Computed values

At the rMS-RPBEl level, AlPt₃Zr₂ (#166) shows an average volume per atom of 17 Å^3/atom.

According to r2SCAN+D3(BJ), BiBr₂PTe₂ (#6) has an average volume per atom of 32 Å^3/atom.

According to PBEsol, AlAsSZn (#160) (+3% biaxial (10-10) strain at constant perpendicular cell length) (remark: without LO-TO splitting) has a highest-frequency Γ mode without LO–TO splitting of 371 cm-1.

At the r²SCAN level, AgPO3 (C2/m) shows a crystal density of 5.673 g/cc, an average distance from each atom to its closest neighbor of 1.822 angstrom, a lattice parameter a of 4.651 angstrom, a b of 7.881 angstrom, a length of lattice vector c of 6.405 angstrom and a conventional-cell β of 111.3 deg.

At the r2SCAN+rVV10 level, HgZn3Se3Te (P3m1) shows an average volume per atom of 25 Å^3/atom.

At the r²SCAN level, Cu₂InTa₂ (#139) shows an E_form of 0.2 eV/atom.

According to PBEsol, AgPd₂Sn (#99) has an E_form of -0.2 eV/atom.

According to PBEsol, Al₂CuGa₃O₈ (#160) has a D(E) averaged from about 0.4 eV below to about 0.4 eV above EF of 0.439 states/eV per atom, a polycrystalline shear modulus in the Voigt-Reuss-Hill approximation of 73.73 GPa, a Young's modulus E in the Hill approximation of 195.5 GPa, a maximum phonon frequency at Γ (simulation cell) of 711.3 cm-1, an energy relative to the composition-weighted average of CuGa₅O₈ and CuAl₅O₈ in their F-43m forms of 33.55 meV per atom and a ν_VRH of 0.326.

At the LDA level, TiAuAl (P-6m2) shows an average volume per atom of 16 Å^3/atom.

At the r2SCAN+D3(BJ) level, Mg₂O₇V₂ (#12) shows a calculated band-gap energy of 2.9 eV.

At the PBEsol level, CuRhZn₄ (#139) shows a bulk modulus K of 111 GPa.

According to PBEsol, NiO₄W (#13) (+1.5% biaxial (010) strain at constant perpendicular cell length) (remark: not the ground state; without LO-TO splitting) has a highest-frequency Γ mode without LO–TO splitting of 811 cm-1. Experiment gives unstrained NiO4W (monoclinic wolframite, P2/c) a highest zone-centre phonon of 892 cm⁻¹ (single crystal, 300 K, polarized Raman scattering).